DFT results

With r²SCAN0, we obtain for ordered PbS0.25Te0.75 (C2/m, no. 12) a calculated band gap of 1.90 eV.
With PBEsol+DMFT, we obtain for Al3AgTi4 (I4/mmm, no. 139) (in the unit cell of Sc4AgAl3) a calculated band gap of 0.00 eV.
With r2SCAN, we obtain for ordered AlP0.5Sb0.5 (P3m1, no. 156) (+1.5% [11-20] uniaxial strain) a calculated band gap of 0.59 eV.
With TASK, we obtain for ordered Sc0.5In0.5N (R3m, no. 160) a calculated band gap of 2.12 eV.
Calculations on ordered Sc0.25Al0.75N (Pm, no. 6) with HSE06 yield a calculated band gap of 4.94 eV.
Calculations on Lu4SnC2Bi (P-6m2, no. 187) with HSE06 yield a calculated band gap of 0.00 eV.
With r²SCAN+D3(BJ), we obtain for WN2 (P6422) a calculated band gap of 1.15 eV.
With HSE06, we obtain for VAg3Te4 (P-43m, no. 215) (+2% biaxial strain parallel to (110)) a calculated band gap of 1.31 eV.
With MVS, we obtain for RbK2InCl4 (P2/m) a calculated band gap of 3.70 eV.
With PBEsol+D3, we obtain for InKSiGeO6 (C2, no. 5) a calculated band gap of 2.92 eV.
Calculations on ZnCoZr (Cmcm, no. 63) (+0.8% [001] uniaxial strain) with HISS yield a calculated band gap of 0.00 eV.
Calculations on Ti2CN4 (P-3m1, no. 164) (in the unit cell of Hf2CN4) with DD-RSH-CAM yield a calculated band gap of 1.82 eV.
Calculations on AuAgLa2 (R-3m, no. 166) with LDA yield a calculated band gap of 0.00 eV.
Calculations on Sr4SbCl5 (Immm, no. 71) with PBEsol yield a calculated band gap of 1.25 eV.
Calculations on ZnHg2Te3 (I-4m2) with r2SCAN (remark: doubtful: the gap is so narrow that the bands may be crossed or inverted) yield a calculated band gap of 0.11 eV.
With CAM-B3LYP, we obtain for Mg2Ag2Sr3P4 (P-3m1, no. 164) (+2% biaxial strain parallel to (10-10)) a calculated band gap of 3.26 eV.
With DD-r²SCANH, we obtain for SnSc2MgO6 (R3, no. 146) a calculated band gap of 6.75 eV.
Calculations on ordered AgInSe0.5S0.5Te (C2, no. 5) with HSE06 yield a calculated band gap of 1.08 eV.
With sX-LDA, we obtain for MgCu2SiS4 (Pmn21) (-3.6% biaxial strain in the (010) plane) a calculated band gap of 3.04 eV. Experiment gives unstrained MgCu2SiS4 (Pmn21) a band gap of 3.2 eV (powder, UV/Vis/NIR diffuse reflectance).
Calculations on Zr4CN (Cmmm, no. 65) with LAK yield a calculated band gap of 0.00 eV.
Calculations on In3Na2Br2Cl3 (Cm, no. 8) with r²SCAN+SOC yield a calculated band gap of 2.42 eV.
With r²SCAN+SOC, we obtain for Cu3Ta (Pm-3m, no. 221) (in the unit cell of VCu3) a calculated band gap of 0.00 eV.
With M11-L, we obtain for c-boron monoarsenide (+1.5% [001] uniaxial strain) a calculated band gap of 1.52 eV. In the lab, unstrained BAs (zincblende, F-43m) shows a band gap of 1.82 eV.
Calculations on ZnNaRb2F6 (Fm-3m, no. 225) with WC yield a calculated band gap of 0.00 eV.
With PBEsol, we obtain for SrCa3Ni4C4 (I-42m) a calculated band gap of 0.00 eV.
With PBEsol, we obtain for AlLaCaSi (Amm2, no. 38) a calculated band gap of 0.00 eV.
Calculations on Cd2Ge2AsP2Sb (C2) with B3LYP+SOC yield a calculated band gap of 0.65 eV.
Calculations on Hg3Zn2Te5 (I-4m2) (-2.4% uniaxial strain along [001]) with PBEsol yield a calculated band gap of 0.00 eV.
Calculations on AgTa2F12 (P-1, no. 2) with rVV10 yield a calculated band gap of 0.00 eV.
Calculations on LiBSiS4 (I-4, no. 82) with PBEsol yield a calculated band gap of 2.91 eV.
Calculations on MgRhZn (Pm) with AM05 yield a calculated band gap of 0.00 eV.
With SCAN+rVV10, we obtain for SiWO5 (C2/c, no. 15) a calculated band gap of 2.87 eV.